intermetallic V2Co3Cu3 (space group C2/m, monoclinic), uniaxial strain ∥ [001]: -4.5%, transverse dimensions constant / PBEsol / calculated band gap 0.00 eV
ordered PdGe0.5Si0.5 (space group Pm, monoclinic) / PET-OMat-S (machine-learned potential) / bulk modulus K 129 GPa
cubic magnesium stannide / PET-OMAD-S (machine-learned potential) / VRH shear modulus G 21.90 GPa / polycrystalline Young's modulus (Hill) 56.61 GPa / elastic stiffness coefficient c11 69.25 GPa / elastic stiffness coefficient c12 33.57 GPa / elastic stiffness coefficient c44 25.12 GPa / Poisson's ratio (Hill) 0.292 [observed: shear modulus 34.2 GPa (Voigt average from measured stiffnesses), C11 82 GPa, C12 20.8 GPa (sound velocities), C44 36.6 GPa]
intermetallic NiFe (space group R-3m, rhombohedral) / PBE / net magnetic moment μ 1.54 Bohr magnetons per atom [observed: Fe0.5Ni0.5 (alloy, Fm-3m): saturation moment per atom 1.56 μB (single crystal, 300 K, disordered, volume magnetization)]
SrCaMoWO8 (space group I-4, tetragonal), +3% (001) biaxial strain, out-of-plane dimension fixed / PBE / elastic strain energy 10.92 meV/atom / direction-averaged in-plane stress σ_ip (positive for tension) 3.984 GPa
Rb2Fe2Nb4O13 (rubidium iron niobium oxide) (space group C2/m, monoclinic) / PBE+U / net magnetic moment μ 0.38 Bohr magnetons per atom
3C-SiC (space group F-43m) / PBEsol / energy relative to the R3m phase 0.92 meV/atom
InGa4AlN6 (indium gallium aluminum nitride) (space group P3m1, trigonal) / PBE0@PBE / calculated band gap 2.70 eV